Calculated properties

HISS predicts that the (100) facet of RuPtNi₂ (space group I4̄m2) (d_slab = 5.4 Å) has a calculated energy band gap of 0.00 eV.

r²SCAN gives YSi₂TaO₈ (space group I4̄m2) a calculated energy band gap of 3.95 eV.

r2SCAN+rVV10 predicts that a two-dimensional structure of HfMo₂O₈ (space group P3̄m1) (2L) has a cleavage energy Ecl of 0.50 J/m^2.

HSE predicts that the (110) facet of Pb₃SnSe₄ (space group P4/mmm) (d_slab = 15.1 Å) has a calculated min. direct gap of 0.723 eV.

r²SCAN predicts that Ru substituting for Ta in TaNbV2N4 (space group P-6m2) (1 in 4) has a lattice parameter along the a axis of 2.872 Å, a lattice constant c of 10.71 Å, a mean distance between the dopant and its 6 nearest neighbours of 2.187 Å and a volumetric strain based on volume per atom of -0.530 %.

r²SCAN predicts that neutral antisite Mg on the Pd sublattice (Mg_Pd) in MgZrPdCu (space group F4̄3m) (simulation box of 32 atoms) has a mean outward displacement of first-shell atoms from the defect site of 0.082 Å and a max. displacement of host atoms of 0.104 Å.

HSE gives the (010) facet of Rb₃LuF₆ (space group C2/m) (d_slab = 9.9 Å) a VBM depth below vacuum of 8.74 eV.

Measurements on undoped BaZr0.5Sn0.5O3 (alloy, Pm-3m) find a band gap of 4.2 eV (UV-vis diffuse reflectance at room temperature). HSE predicts that a neutral vacancy on the O sublattice (V_O) (next to 2 Zr) in Ba₂ZrSnO₆ (space group P4/mmm) (simulation box of 30 atoms) has a calculated largest eigenvalue gap in the neighborhood of the Fermi level of 3.489 eV and a calculated energy gap between occupied and unoccupied states of 1.207 eV.

HISS gives a slab cut parallel to the (010) plane of NaGaO₂ (ca. 7 Å thick, outermost sodium exchanged for silver) an electron affinity of 4.08 eV.

r²SCAN gives the (110) facet of NaAg₂Cl₃ (space group I4/mmm) (d_slab = 11.0 Å) a VBM depth below vacuum of 5.71 eV.

PET-MAD-S 1.6 (machine-learned potential) gives NbV₆Mo₂ (space group C2/m) a mean atomic volume of 14.5 Å^3/atom.

HSE gives an Au substitutional on vanadium (Au_V) in scheelite-type LuVO₄ (doped with 25% gold) a lattice constant c of 10.87 Å, a mean distance between the dopant and its 4 nearest neighbours of 1.953 Å and a volumetric strain based on volume per atom of 0.710 %.